DFT results

We ran r2SCAN meta-GGA on cubic NiSbTe (space group P213, No. 198) and found that its electronic density of states near the Fermi level (within about 0.4 eV) is 0.479 states/eV per atom.

When orthorhombic MgGe2O5 (space group Pbam, No. 55) is calculated with r2SCAN meta-GGA, the calculated density is 5.139 g/cc, the average distance from each atom to its closest neighbor is 1.872 Å, the lattice parameter a is 7.347 Å, the unit-cell edge length b is 7.819 Å, the cell length c is 5.615 Å and the mean Mg–neighbor distance (8 nearest neighbors) is 2.369 Å.

We ran vdW-DF2 on As substituting for Te in monoclinic ordered WSe1.5Te0.5 (space group P2/m, No. 10) (1 of 4 replaced) and found that its computed highest occupied to lowest unoccupied eigenvalue gap is 0.000 eV.

We ran HSE06 hybrid DFT on P substituting for O in paratellurite (tellurium dioxide) (dopant: P, 3.12%) (remark: doubtful) and found that its computed width of the largest electronic gap close to E_F is 1.561 eV. Measurements on TeO2 (P41212) find an optical gap of 3.69 eV (from a Tauc plot for an indirect gap, at room temperature, by diffuse reflectance, on a powder).

We ran r2SCAN meta-GGA on tetragonal Zr3In2Ga (space group P4/mmm, No. 123) and found that its B_0 is 104 GPa.

We ran HSE06 hybrid DFT on a (100)-oriented tetragonal FeCoNi3 surface (space group I4mm, No. 107) (6.1 Å slab) (remark: doubtful: the cells may be in different spin or electronic states, so their differences needn't come from the stated change) and found that its electronic density of states near the Fermi level (within about 0.2 eV) is 0.269 states/eV per atom and its spin polarisation near the Fermi level is -23.44 %.

We ran r2SCAN meta-GGA on trigonal Co4Ag5Cu3 (space group P3m1, No. 156) and found that its lattice parameter a is 2.705 Å and its cell length c is 26.27 Å.

We ran HISS on a neutral vacancy on the N sublattice (site 1 of 3) in rhombohedral Hf6CN5 (space group R-3, No. 148) (cell size N_atoms = 48) and found that its electronic density of states near the Fermi level (within about 0.4 eV) is 0.166 states/eV per atom.

We ran DFT (PBEsol) on Te substituting for As (site 3 of 3) in trigonal Al6P2As3Sb (space group P3m1, No. 156) (1 of 12 replaced) and found that its substitution energy is 1.07 eV.

We ran r²SCAN-L on triclinic Ag2Pd4Al (space group P1, No. 1) and found that its electronic density of states near the Fermi level (within about 0.4 eV) is 0.417 states/eV per atom.

When a neutral vacancy on the Ge sublattice (next to 5 Ge, 2 Mo and 3 Ti) in orthorhombic TiMo2Ge6 (space group C222, No. 21) (36-atom simulation cell, with respect to the elemental phases) is calculated with r²SCAN+SOC (remark: doubtful: it includes the strain energy of another functional's geometry), the E_form is 0.78 eV.

When the (110) surface of HfAgZn (space group I4mm) (10.8 Å film) is calculated with LDA (VWN) (remark: doubtful: it includes the strain energy of another functional's geometry), the surface energy per unit area is 1.63 J m-2.